Simulation summary

| Compound | Space group | System | Functional | Remark | Result | observed |
|---|---|---|---|---|---|---|
| Na₂AgF₄ | Cmmm, no. 65 | - | SevenNet-0 (machine-learned potential) | - | lowest zone-center optical phonon frequency (negative if imaginary) -96.41 cm^-1 | - |
| WSSe | - | sheet, +1.2% biaxial strain in its plane | WC | doubtful | E_vac − E_CBM 4.22 eV | - |
| HfZrCN | P4/mmm, no. 123 | - | BLYP | - | lowest zone-center optical phonon frequency (negative if imaginary) 171.6 cm^-1 | - |
| MgHgZnS₃ | P3m1, no. 156 | -2.4% biaxial strain in the (0001) plane, other dimensions held | DFT (PBEsol) | - | lowest zone-center optical phonon frequency (negative if imaginary) 22.65 cm^-1 | - |
| GeSb₂Se₄ | - | freestanding sheet, -2% uniaxial strain in its plane, at right angles to a shortest lattice vector | rev-vdW-DF2 | doubtful | E_vac − E_CBM 4.88 eV | - |
| CsGeCl3 | R3m | - | DFT (PBE) | - | theoretical band gap 1.30 eV | - |
| α-quartz SiO2 | P3221 | +1% biaxial strain in the (0001) plane, other dimensions held | HSE06@PBE | - | theoretical minimum vertical band gap 8.043 eV | unstrained SiO2 (P42/mnm): optical gap 8.75 eV (single crystal, 290 K, optical absorption threshold) |
| FeNi | R-3m | - | r2SCAN meta-GGA | - | magnetic moment 1.71 Bohr magnetons per atom | Fe0.5Ni0.5 (alloy, Fm-3m): saturation moment per atom 1.69 μB (experimental value quoted from Swartzendruber et al.) |
| AlBN₂ | P-6m2, no. 187 | - | HSE06 hybrid DFT | - | theoretical minimum vertical band gap 3.817 eV | - |
| NbWO₄ | Pmn2₁, no. 31 | +4.5% shear strain between [100] and [001] | r2SCAN meta-GGA | - | DOS within ~0.4 eV of EF 0.392 states/eV per atom; ΔE vs. the undeformed cell 8.678 meV per atom; τ_shear 5.392 GPa | - |
| Al4Se3S | P3m1 | - | r²SCAN+D4 | - | average electron effective mass 0.49 mₑ | - |
| Ti₂CoPtSi₂ | P2₁/m, no. 11 | +3.6% uniaxial strain along [100] | DFT (PBEsol) | - | DOS within ~0.4 eV of EF 0.650 states/eV per atom; ΔE vs. the undeformed cell 11.69 meV per atom; σ_uniaxial (tensile > 0) 7.774 GPa | - |